First-principles data

| Formula | Symmetry | Case | Method | Result | experimental value |
|---|---|---|---|---|---|
| strontium titanate (SrTiO3) | I4/m | - | r2SCAN | computed Eg^dir 3.349 eV | SrTiO3 (cubic perovskite, Pm-3m): smallest direct gap = 3.77 eV (single crystal, 300 K, spectroscopic ellipsometry) |
| C14H18Ag2Cl4N2 | C2/m | +3% (001) biaxial strain | HISS | computed Eg^dir 1.980 eV; harmonic average of the effective mass of holes over crystal directions 3.640 mₑ | - |
| calcium hexafluorosilicate (CaSiF6) | R-3 | [0001] axis strained uniaxially by +2% | PBE0 | computed Eg^dir 10.51 eV; median of the optical transition energies 20.24 eV | - |
| F6GaTl | R-3 | +1.5% (0001) biaxial strain | HSE06 | computed Eg^dir 4.914 eV; E(ε) − E(0) -0.107 meV atom⁻¹; avg. in-plane stress (+ = tension) 0.357 GPa | - |
| Bi2MgO6 | P-42_1m | - | HSE12 | computed Eg^dir 0.252 eV | Bi2MgO6 (P42/mnm): optical gap = 1.8 eV (at an unstated temperature, on a degenerate n-type polycrystal) |
| calcium squarate (CaC4O4) | I4_1/amd | - | HSE06 | computed Eg^dir 5.572 eV | - |
| CaO4Ru | I4_1/amd | -3% (001) biaxial strain, out-of-plane dimension fixed | HSE06 | computed Eg^dir 2.518 eV; maximum site-projected spin moment 0.785 μB | - |
| Ge3O4 | Pbam | - | MS-PBEl | computed Eg^dir 1.785 eV | - |
| anti-Ruddlesden–Popper Bi2Ca4O | - | +3% (100) biaxial strain | SOGGA11-X | computed Eg^dir 2.839 eV | - |
| ScAlO3 perovskite | Pnma | - | mTASK | computed Eg^dir 6.240 eV | - |
| C51H33Cl3O4S4 | P1 | - | LMBJ | computed Eg^dir 3.378 eV | - |
| F6GeLiRb | P312 | - | r2SCAN | computed Eg^dir 7.245 eV | - |
| C7H3ClN2O2 | P-1 | - | HSE06+D3 | computed Eg^dir 3.922 eV | - |
| C6H16O14 | P-1 | -1% (001) biaxial strain | HISS | computed Eg^dir 8.079 eV; harmonic average of the effective mass of holes over crystal directions 1.653 mₑ | - |
| tin monoxide (SnO) | Pca2_1 | [100] axis strained uniaxially by -1.5% | DSH | computed Eg^dir 3.097 eV; median of the optical transition energies 5.312 eV | unstrained SnO (P4/nmm): smallest direct gap = 2.27 eV |
| Cd5Mg2Te7 | R3m | - | r2SCAN+rVV10 | computed Eg^dir 1.452 eV | - |
| molybdenum trioxide (MoO3) | Cmcm | -1.6% (100) biaxial strain | TASK | computed Eg^dir 1.427 eV | MoO3 (orthorhombic alpha-MoO3, Pnma): smallest direct gap = 3.2 eV (nanostructure, diffuse reflectance spectroscopy) |
| p-chloranil (C6Cl4O2) | - | +4.5% (001) biaxial strain | HSE06+D3 | computed Eg^dir 2.664 eV; E(ε) − E(0) 1.201 meV atom⁻¹; avg. in-plane stress (+ = tension) 0.319 GPa | - |
| AgGaO4Zn2 | I-42m | at 16 GPa | HSE06 | computed Eg^dir 2.368 eV | - |
| KC2N2I | C2/m | +2% uniaxial strain along [010], other dimensions held | PBEsol+D3 | computed Eg^dir 4.677 eV | - |
| Ca4ClS2Sb | I4/mmm | - | HSE06 | computed Eg^dir 2.061 eV; GH 30.48 GPa; VRH Young's modulus 74.68 GPa; elastic stiffness coefficient c11 104.8 GPa; elastic stiffness coefficient c12 18.82 GPa; elastic stiffness coefficient c13 18.68 GPa | - |
| ordered RbTe0.75Se0.25 | Pm | - | r2SCAN | computed Eg^dir 1.244 eV | - |
| zinc-blende beryllium sulfide | F-43m | -1% (001) biaxial strain | HSE06 | computed Eg^dir 6.808 eV; harmonic average of the effective mass of holes over crystal directions 0.455 mₑ; E(ε) − E(0) 1.675 meV atom⁻¹; avg. in-plane stress (+ = tension) -1.887 GPa | - |
| SrCaPd2O6 | Amm2 | - | LAK | computed Eg^dir 1.106 eV | - |
| C28H26N4S4 | P-1 | at 3 GPa | r2SCAN+rVV10 | computed Eg^dir 0.849 eV | - |
| As3RbZn4 | P4/mmm | - | B1WC | computed Eg^dir 0.765 eV | band gap = 0.58 eV (polycrystal, Arrhenius fit of intrinsic resistivity above 595 K) |
| trigonal selenium | P3_121 | +4.5% [11-20]/[0001] shear strain | HSE06+D3 | computed Eg^dir 2.349 eV; harmonic average of the effective mass of holes over crystal directions 0.459 mₑ; median of the optical transition energies 4.973 eV; E(ε) − E(0) 2.276 meV atom⁻¹; τ 0.549 GPa | unstrained Se (P3221): smallest direct gap = 1.95 eV (at an unstated temperature); unstrained Se (trigonal, P3121): hole mass = 1.4 m_e (density-of-states) |
| ordered SnSe0.5Te0.5 | - | 2D sheet | HSE06 | computed Eg^dir 0.889 eV | - |
| S6SnZr2 | P-3m1 | -3.6% (0001) biaxial strain, out-of-plane dimension fixed | r2SCAN+D3(BJ) | computed Eg^dir 1.612 eV | - |
| ordered BeSiP1.5As0.5 | C2 | - | GLLB-SC | computed Eg^dir 1.870 eV | - |
| dehydroxylated pyrophyllite (Al2O11Si4) | P-1 | - | r2SCANh | computed Eg^dir 5.872 eV | - |
| Cd6S2Se3Te | Cm | +1.6% biaxial strain in the (001) plane | GW (G0W0 from r2SCAN) | computed Eg^dir 1.316 eV | - |